{"formula": "wolframite-type MgWO4", "case": "+1.6% (001) biaxial strain", "xc": "PBEsol", "remark": "without LO-TO splitting", "highest phonon wavenumber at q = 0 (without LO–TO splitting) [cm⁻¹]": 888, "observed": "unstrained MgWO4 (wolframite, P2/c): highest zone-centre phonon = 916.8 cm⁻¹ (single crystal, Raman scattering)"}
{"formula": "cubic Ti3Bi", "sg": "No. 223", "xc": "r2SCAN+rVV10", "E_form [eV per atom]": -0.18}
{"formula": "HgInSbS", "sg": "Cm", "xc": "HSE06", "cell volume per atom [Å^3/atom]": 30.9}
{"formula": "Li2TlAsBr6", "sg": "R-3", "xc": "PET-OMat-S (machine-learned potential)", "incompressibility [GPa]": 14}
{"formula": "tetragonal TaAuPtNi", "sg": "No. 119", "case": "lattice fixed to that of TaIrPtNi", "xc": "LDA", "magnetic moment per atom [Bohr magnetons per atom]": 0.00}
{"formula": "rhombohedral ordered In0.25Al0.75P0.75Sb0.25", "sg": "No. 160", "xc": "r2SCAN+D4+SOC", "orientationally averaged effective hole mass (harmonic average) [m_e]": 0.265}
{"formula": "orthorhombic AgSn", "sg": "No. 63", "xc": "HSE06", "mean density of states in a window of roughly ±0.2 eV centred on E_F [states/eV per atom]": 0.322}
{"formula": "Hf3Si2", "sg": "P4/mbm", "case": "-1% biaxial strain in the (110) plane", "xc": "PBEsol", "cell volume per atom [Å^3/atom]": 17.3}
{"formula": "trigonal Co2PdAl3", "sg": "No. 164", "xc": "LDA (VWN)", "magnetic moment per atom [Bohr magnetons per atom]": 0.12}
{"formula": "cubic Ni3PdIn8", "sg": "No. 221", "xc": "HSE06", "cell volume per atom [Å^3/atom]": 20.2}
{"formula": "tetragonal ordered Hf0.5Ti0.5Au", "sg": "No. 99", "xc": "PET-MAD-S 1.6 (machine-learned potential)", "cell volume per atom [Å^3/atom]": 18.1}
{"formula": "monoclinic MgCd2SeSTe", "sg": "No. 8", "xc": "PBEsol", "elastic Debye temperature θ_D [K]": 195.2}
{"formula": "trigonal ordered ZnS0.8Te0.2", "sg": "No. 156", "case": "ε_[1-100] = -2%, uniaxial", "xc": "HSE06", "remark": "without LO-TO splitting", "highest phonon wavenumber at q = 0 (without LO–TO splitting) [cm⁻¹]": 341}
{"formula": "KAgPo", "sg": "P4/nmm", "xc": "SOGGA", "remark": "without LO-TO splitting", "highest phonon wavenumber at q = 0 (without LO–TO splitting) [cm⁻¹]": 125}
{"formula": "scheelite-type BaMoO4", "sg": "I41/a", "case": "+0.8% uniaxial strain along [100]", "xc": "SOGGA11", "calculated electronic band gap [eV]": 4.32, "observed": "BaMoO4 (I41/a): optical gap = 4.43 eV (at an unstated temperature, by optical absorption, on a single crystal)"}
{"formula": "tetragonal Fr2NbSeCl5", "sg": "No. 107", "xc": "DSH", "calculated electronic band gap [eV]": 4.14}